[PET-MAD-S 1.6+D3(BJ) (machine-learned potential)] tetragonal SeZn (#129), biaxial ε_∥ = -1.5%, (001) plane: strain energy E_s = 2.169 meV per atom, half-trace of the in-plane stress tensor (compression negative) = -1.076 GPa
[DFT (LDA)] tetragonal GeO8Zr3 (#121), biaxial ε_∥ = +0.8%, (001) plane: calculated min. direct gap = 4.138 eV
[DFT (r2SCAN)] 2H-CuInO2 (#194), sheared by +3.6% between the [11-20] and [0001] axes: strain energy E_s = 1.038 meV per atom, τ = 0.682 GPa
[SevenNet-l3i5 (machine-learned potential)] hexagonal AlRu (#187): V/N = 14.3 Å^3/atom; vs measured: AlRu (Pm-3m): volume 13.39 Å³/atom (diffraction)
[DFT (PBE)] B2 CoGa (Pm-3m), -3.6% uniaxial strain along [110], other dimensions held (remark: doubtful): strain energy E_s = 15.95 meV per atom
[DFT (PBEsol)] hexagonal N6Nb5Ta (#187): density of states N(E) averaged over approximately E_F ± 0.4 eV = 0.210 states/eV per atom
[RPBE] NiZn (P4/mmm), on the lattice of PdZn: total magnetic moment per atom = 0.00 μ_B/atom
[DFT (PBE)] pyrite-type O2Si (#205), at p = 8 GPa (remark: doubtful): hole effective mass m_h* harmonically averaged over directions = 1.401 mₑ
[DFT (PBEsol)] tetragonal LaLuMgO4 (#107): V/N = 12.4 Å^3/atom
[MS2] β-Li3N: V/N = 8.2 Å^3/atom; vs measured: Li3N (P6/mmm): volume 11.36 Å³/atom (diffraction)
[PBE0@PBE] monoclinic ordered Cd0.25Mg0.75Te (#8): calculated energy gap = 3.29 eV; vs measured: Cd0.25Mg0.75Te (alloy, F-43m): band gap 2.8 eV (film)
[HSE06@PBE] InAlN2 (P3m1): calculated energy gap = 1.25 eV; vs measured: Al0.5In0.5N (alloy, wurtzite, P63mc): optical gap 2.56 eV (film, sputtered on sapphire, degenerate n-type 10^20-10^21 cm-3, Burstein-Moss shifted)
[DFT (PBE)] Ba3CdF8 (Pm-3m): conduction-band effective mass = 0.59 mₑ
[DFT (PBEsol)] monoclinic ordered GeS0.375Se0.625 (#12), at p = 1 GPa: calculated energy gap = 0.00 eV
[PET-OMat-S (machine-learned potential)] tetragonal BiGeSbTe4 (#119), at p = 1 GPa: V/N = 32.4 Å^3/atom
[SevenNet-0 (machine-learned potential)] AgIn (P-6m2), +2% uniaxial strain along [11-20]: strain energy E_s = 0.066 meV per atom, uniaxial normal stress (compression negative) = 0.043 GPa
[DFT (PBEsol)] trigonal C4Si3Ta (#156), ε_[11-20] = -0.8%, uniaxial: V/N = 11.2 Å^3/atom
[DFT (r2SCAN)] trigonal InNi (#156), cell parameters taken from AgIn: total magnetic moment per atom = 0.24 μ_B/atom
[DFT (PBE)] CdIn2Se2Te2 (C2), -1.5% uniaxial strain along [100]: lattice constant a = 8.523 angstrom, lattice parameter b = 12.24 angstrom, unit-cell edge length c = 6.151 angstrom, crystal density = 5.373 g cm⁻³, mean nearest-neighbor separation = 2.703 angstrom, minimum distance from Te to its nearest neighbors = 2.816 angstrom
[DFT (r2SCAN)] trigonal GeMgN2 (#156), under uniaxial strain of +3% in the [0001] direction, other dimensions fixed (remark: without LO-TO splitting): ω_max(Γ) = 812 1/cm
[DFT (PBEsol)] rhombohedral ordered Hf0.8Ti0.2N (#166): density of states N(E) averaged over approximately E_F ± 0.2 eV = 0.324 states/eV per atom
[DFT (LDA)] trigonal Se (P3221): V/N = 22.9 Å^3/atom; vs measured: volume 27.26 Å³/atom (diffraction)
[SevenNet-0 (machine-learned potential)] monoclinic Ag2AsFO3 (#15), ε_[100] = -3%, uniaxial: V/N = 15.2 Å^3/atom
[DFT (LDA)] PbSnSe3 (R3m): bulk modulus = 44 GPa